Formula  Space group  Method  Mean atomic volume [Å³ per atom]  measured
CaAg<sub>2</sub>  C2/m, No. 12  HSE06  24  CaAg2 (Imma): volume = 23.05 Å³/atom (diffraction)